First-principles data

According to r2SCAN+rVV10//rev-vdW-DF2, the (11-22) face of VSi2 [P6_222] (outer planes as cut: VSi2/Si/VSi/VSi2 at depths of 0.0/1.2/1.3/1.6 Å) (remark: not checked against measurements) has a work function of 4.56 eV. As measured, VSi2 (P6422) has a work function of 4.63 eV (photoemission in ultrahigh vacuum).

At the PBEsol level, the (775) surface of Ag [Fm-3m] (unreconstructed, vicinal to (111)) (remark: not checked against measurements) shows a work function of 4.47 eV. Experiment gives Ag (Fm-3m) a work function of 4.26 eV (flagged relatively uncertain, photoemission).

According to optB88-vdW//rev-vdW-DF2, the (100) face of HfSi [Pnma] (outer planes as cut: Hf/Si/Si/Hf at depths of 0.0/0.9/1.5/2.4 Å, axes: 6.9 × 3.8 × 5.2 Å) (remark: not checked against measurements) has a work function of 3.29 eV.

According to RPBE//rev-vdW-DF2, the (112) face of Al3Ti [I4/mmm] (axes: 3.8 × 3.8 × 8.6 Å) (remark: not checked against measurements) has a work function of 4.07 eV.

At the RPBE//rev-vdW-DF2 level, the (111) face of ScSi [Cmcm] (outer planes as cut: Sc/Si/Si/Sc at depths of 0.0/0.1/1.9/2.0 Å, axes: 4.0 × 9.9 × 3.7 Å) (remark: not checked against measurements) shows a work function of 3.30 eV.

According to RPBE//rev-vdW-DF2, the (111) surface of RhSi [Pnma] (outer planes as cut: Si/Rh/Rh/Si at depths of 0.0/0.8/1.1/1.9 Å, axes: 5.6 × 3.1 × 6.4 Å) (remark: not checked against measurements; the surface reconstructs far from this termination) has a work function of 4.64 eV.

At the RPBE//rev-vdW-DF2 level, the (001) face of VAl3 [I4/mmm] (outer planes as cut: Al2/AlV/Al2/AlV at depths of 0.0/2.1/4.1/6.2 Å, axes: 3.8 × 3.8 × 8.3 Å) (remark: not checked against measurements) shows a work function of 4.15 eV.

According to RPBE on rescaled PBEsol geometries, the (4 3 -1) free surface of NiAl [Pm-3m] (unreconstructed, vicinal to (110)) (remark: not checked against measurements) has a work function of 4.49 eV.

At the rev-vdW-DF2 level, the (111) face of PtAl2 [Fm-3m] (outer planes as cut: Pt/Al/Al/Pt at depths of 0.0/0.9/2.6/3.4 Å) (remark: not checked against measurements) shows a work function of 4.73 eV.

At the rev-vdW-DF2 level, the (102) face of Rh2Si [Pnma] (outer planes as cut: Si/Rh/Rh/Rh at depths of 0.0/0.2/0.7/1.1 Å, axes: 5.5 × 3.9 × 7.4 Å) (remark: not checked against measurements) shows a work function of 5.08 eV.

At the optB88-vdW//rev-vdW-DF2 level, the (001) face of WSi2 [I4/mmm] (outer planes as cut: W/Si/Si/W at depths of 0.0/1.3/2.6/3.9 Å, axes: 3.2 × 3.2 × 7.9 Å) (remark: not checked against measurements) shows a work function of 4.60 eV. As measured, WSi2 (I4/mmm) has a work function of 4.62 eV.

According to RPBE//rev-vdW-DF2, the (112) face of ZrAl3 [I4/mmm] (outer planes as cut: Al2/Zr/Al/Al2 at depths of 0.0/0.6/0.7/1.3 Å, axes: 4.0 × 4.0 × 17.3 Å) (remark: not checked against measurements) has a work function of 4.06 eV. In the lab, ZrAl3 (phase not stated) shows a work function of 3.31 eV (1400 K, approximate).

According to PBEsol, the Al-ended (100) surface of RuAl [Pm-3m] (unreconstructed) (remark: not checked against measurements) has a work function of 3.23 eV.

At the RPBE//rev-vdW-DF2 level, the (011) face of TiSi [Pnma] (outer planes as cut: Si2/Si2/Ti2/Ti2 at depths of 0.0/0.6/1.4/2.1 Å, axes: 6.5 × 3.6 × 5.0 Å) (remark: not checked against measurements) shows a work function of 4.91 eV.

According to RPBE on rescaled PBEsol geometries, the (132) face of Cu [Fm-3m] (unreconstructed, vicinal to (111)) (remark: not checked against measurements) has a work function of 4.22 eV. As measured, Cu (Fm-3m) has a work function of 4.5 eV (approximate value).

At the RPBE//rev-vdW-DF2 level, the (001) face of CuAl [C2/m] (outer planes as cut: Al/Cu/Cu/Al2Cu at depths of 0.0/1.2/1.3/2.6 Å, axes: 12.1 × 4.1 × 6.9 Å) (remark: not checked against measurements) shows a work function of 4.33 eV.

According to r2SCAN+rVV10, Pd(100) surface (remark: the slab's magnetism may be an artefact) has a work function of 5.14 eV.

According to PBEsol, a 2-ML-thick Al film grown pseudomorphically on Ru(0001) (remark: the added element's arrangement is assumed) has a work function of 3.97 eV.

According to RPBE//rev-vdW-DF2, the (10-10) face of NbSi2 [P6_422] (outer planes as cut: Si2/Si/Nb2/Si at depths of 0.0/0.7/1.4/2.2 Å) (remark: not checked against measurements) has a work function of 4.32 eV. As measured, NbSi2 (P6222) has a work function of 4.34 eV.

According to r2SCAN+rVV10//rev-vdW-DF2, the (101) face of Pt2Si [I4/mmm] (outer planes as cut: Si/Pt/Pt/Si at depths of 0.0/0.8/2.5/3.3 Å, axes: 4.0 × 4.0 × 6.0 Å) (remark: not checked against measurements) has a work function of 4.88 eV. In the lab, Pt2Si (I4/mmm) shows a work function of 5.6 eV.

According to rev-vdW-DF2, the (111) surface of Ni2Si [Pnma] (outer planes as cut: Ni/Ni/Ni/Ni at depths of 0.0/0.1/0.3/0.4 Å, axes: 5.0 × 3.7 × 7.0 Å) (remark: not checked against measurements) has a work function of 4.89 eV. In the lab, Ni2Si (Pnma) shows a work function of 4.9 eV.

According to PBEsol, the (557) face of Rh [Fm-3m] (unreconstructed, vicinal to (111)) (remark: not checked against measurements) has a work function of 5.12 eV. When Rh (Fm-3m) is measured, the work function is 4.98 eV (thermionic emission).

According to optB88-vdW//rev-vdW-DF2, the (10-12) face of TaSi2 [P6_422] (outer planes as cut: Ta/Ta/Si/Si at depths of 0.0/0.4/0.5/0.8 Å) (remark: not checked against measurements; the surface reconstructs far from this termination) has a work function of 4.31 eV. Measurements on TaSi2 (P6222) find a work function of 4.71 eV (298 K).

At the rev-vdW-DF2 level, the (102) face of NiSi [Pnma] (outer planes as cut: Ni/Ni/Si/Ni at depths of 0.0/0.6/1.2/1.3 Å, axes: 5.2 × 3.4 × 5.6 Å) (remark: not checked against measurements) shows a work function of 4.39 eV. When NiSi (Pnma) is measured, the work function is 4.82 eV.